{"formula": "CuZn", "sg": "P4/mmm", "xc": "WC", "mean density of states in a window of roughly ±0.4 eV centred on E_F [states/eV per atom]": 0.253}
{"formula": "vacancy-ordered double perovskite Cs2HfCl6 (111)", "case": "11.9 Å film", "xc": "HSE06@PBE", "ionization potential [eV]": 7.81}
{"formula": "ordered Sn0.75Si0.25C", "sg": "P-43m, cubic", "xc": "PBEsol", "m_h* (harmonic average over directions) [m_e]": 0.500, "Voigt–Reuss–Hill shear modulus [GPa]": 102.0, "VRH Young's modulus [GPa]": 250.6, "largest normal-mode wavenumber at the simulation cell's Brillouin-zone center [cm-1]": 691.5, "E_mix (ref. SnC and SiC, both F-43m) [meV/atom]": 61.08, "isotropic Poisson ratio (VRH)": 0.229}
{"formula": "LiNiO2 (001)", "sg": "I41/amd, tetragonal", "case": "4.2 Å film", "xc": "PET-MAD-S 1.6 (machine-learned potential)", "specific surface energy [J/m²]": 1.64}
{"formula": "ScAl", "sg": "R-3m, rhombohedral", "case": "under +4.5% of biaxial strain in the (111) plane", "xc": "PBEsol", "unit cell dimension a [angstrom]": 4.943, "c [angstrom]": 5.762}
{"formula": "ordered ScMg0.5Zn0.5AlO4", "sg": "Imm2, orthorhombic", "xc": "LDA", "density [g/cm³]": 4.133, "mean nearest-neighbour (NN) spacing [angstrom]": 1.942, "unit cell dimension a [angstrom]": 5.798, "cell parameter along the b axis [angstrom]": 5.999, "c [angstrom]": 8.352, "Zn–neighbour distance averaged over the 4 closest atoms [angstrom]": 1.974}
{"formula": "Al3P2As", "sg": "Imm2, orthorhombic", "xc": "PBE0@PBE", "computed lowest direct bandgap [eV]": 2.915}
{"formula": "CdTe", "case": "Sb_Te defect, 1 in 16", "xc": "PBE", "substitutional energy [eV]": 1.54}
{"formula": "TaRuN (100)", "sg": "P4/nmm, tetragonal", "case": "4.5 Å film", "xc": "PBEsol", "remark": "doubtful: it includes the strain energy of another functional's geometry", "specific surface energy [J/m²]": 3.21}
{"formula": "CdO", "case": "(001)-cut slab, about 12 Å thick, with Zn for the outermost Cd", "xc": "revPBE+D3(BJ)", "remark": "doubtful", "mean density of states in a window of roughly ±0.2 eV centred on E_F [states/eV per atom]": 0.043}
{"formula": "InI", "case": "(010)-cut slab, about 12 Å thick", "xc": "PBEsol", "conduction band minimum below the vacuum level [eV]": 3.26}
{"formula": "cubic Laves phase NbCr2", "case": "neutral Vac_Nb defect, 24-atom cell", "xc": "r²SCAN", "remark": "doubtful", "mean density of states in a window of roughly ±0.4 eV centred on E_F [states/eV per atom]": 0.827}
{"formula": "spinel CuRh2S4", "sg": "Fd-3m", "experimental value": "band gap 0 eV (a metal, no gap)", "xc": "r²SCAN", "computed bandgap energy [eV]": 0.00}
{"formula": "zircon-type BiVO4", "experimental value": "volume 14.63 Å³/atom (diffraction)", "xc": "PET-OMAD-S (machine-learned potential)", "atomic volume [Å³/atom]": 14.2}
{"formula": "SnF4", "sg": "I4/mmm", "case": "sheet, 1 layer", "xc": "r2SCAN+D3(BJ)", "ionization potential [eV]": 11.21}
{"formula": "NaZnP (100)", "sg": "P4/nmm, tetragonal", "case": "12.0 Å film", "xc": "LAK", "ionization potential [eV]": 3.96}
{"formula": "ordered Al0.5Ga0.5As (010)", "sg": "Cm, monoclinic", "case": "6.0 Å film", "xc": "PBE+D3(BJ)", "conduction band minimum below the vacuum level [eV]": 4.32}
{"formula": "NiAs-type SnCu", "case": "neutral Vac_Sn defect, 32-atom cell", "xc": "LDA", "mean density of states in a window of roughly ±0.4 eV centred on E_F [states/eV per atom]": 0.353}
{"formula": "HfPtS2Se2", "sg": "Pm, monoclinic", "case": "2D sheet, 1 layer", "xc": "LDA", "CBM effective mass [m_e]": 0.39}
{"formula": "NaNbO3", "sg": "R3c", "case": "(11-20) surface, 11.0 Å film", "xc": "PBEsol", "specific surface energy [J/m²]": 0.93}
{"formula": "ordered Cd0.6Hg0.2Zn0.2Te (010)", "sg": "Cm, monoclinic", "case": "9.1 Å film", "xc": "PBE+D3(BJ)", "conduction band minimum below the vacuum level [eV]": 3.76}
{"formula": "TiCo2Mn (110)", "sg": "Fm-3m, cubic", "case": "8.0 Å film", "xc": "LDA", "mean density of states in a window of roughly ±0.2 eV centred on E_F [states/eV per atom]": 0.712, "highest spin moment of any atom [Bohr magnetons]": 2.958}
{"formula": "SrScIr4", "sg": "F-43m, cubic", "xc": "PBE", "mean density of states in a window of roughly ±0.4 eV centred on E_F [states/eV per atom]": 0.757}
{"formula": "Sr6GaN5", "sg": "P63/mcm, hexagonal", "case": "Ba_Sr defect, 1 in 12", "xc": "HSE06@PBE", "computed ε(lowest unoccupied) − ε(highest occupied) [eV]": 1.198}
{"formula": "BiInSb4Te9", "sg": "Cm", "case": "sheet, 2 layers", "xc": "PBEsol+D3(BJ)", "remark": "doubtful", "conduction band minimum below the vacuum level [eV]": 4.52}
{"formula": "VCo4Ni3Si4", "sg": "Pm, monoclinic", "case": "neutral Si_Ni defect (site 3 of 3), 24-atom cell", "xc": "WC", "mean density of states in a window of roughly ±0.4 eV centred on E_F [states/eV per atom]": 0.752}
{"formula": "bcc Fe", "sg": "Im-3m, cubic", "case": "neutral Vac_Fe defect, 32-atom cell, from the pure elements", "experimental value": "Fe (α, Im-3m): vacancy formation energy 1.6 eV (paramagnetic)", "xc": "SevenNet-0 (machine-learned potential)", "defect formation energy [eV]": 1.34}
{"formula": "Pd6GeSi2", "sg": "P3, trigonal", "case": "neutral Si_Pd defect (11-fold site), 27-atom cell", "xc": "PBE", "mean density of states in a window of roughly ±0.4 eV centred on E_F [states/eV per atom]": 0.258}
{"formula": "Sn3S2Se4", "sg": "R3", "case": "sheet, 1 layer", "xc": "LDA", "remark": "doubtful", "conduction band minimum below the vacuum level [eV]": 5.79}
{"formula": "rock-salt HfN", "sg": "Fm-3m", "experimental value": "bulk modulus 306 GPa (rock salt)", "xc": "r²SCAN", "bulk modulus K [GPa]": 284}
{"formula": "GeSb2Te4", "sg": "R3m, rhombohedral", "case": "2D sheet, 1 layer", "xc": "optB88-vdW", "computed bandgap energy [eV]": 0.36}
{"formula": "2H-WS2", "sg": "P63/mmc, hexagonal", "case": "2D sheet, 4 layers", "experimental value": "WS2 (R3m): electron affinity 3.62 eV (film, 1 layer, inverse photoemission with UPS)", "xc": "LDA", "conduction band minimum below the vacuum level [eV]": 4.31}